First-principles data

Formula & Symmetry & Functional & Average volume per atom [Å³ per atom] & experiment \\
\hline
Cd4As2Br3 & No. 205 & BLYP & 32.6 & volume = 27.95 Å³/atom (150 K, diffraction) \\
langasite-type Sr3Ga3TaSi2O14 & - & RPBE & 14.1 & volume = 13.15 Å³/atom (diffraction) \\
Cu2ZnSnS4 & No. 82 & DFT (r2SCAN) & 19.8 & volume = 20.02 Å³/atom (293 K, diffraction) \\
OsGe2 & No. 12 & rev-vdW-DF2 & 15.9 & - \\
Pt2Al3 & No. 164 & optB88-vdW & 16.3 & - \\
cubic BSb & - & vdW-DF-cx & 18.0 & - \\
Pb2Nb2O3(SeO3)4 & C2/c & MS2 & 15.7 & volume = 15.45 Å³/atom (293 K, diffraction) \\
Tl3CuNb2Se12 & P21/c & revTPSS & 26.8 & volume = 26.09 Å³/atom (175 K, diffraction) \\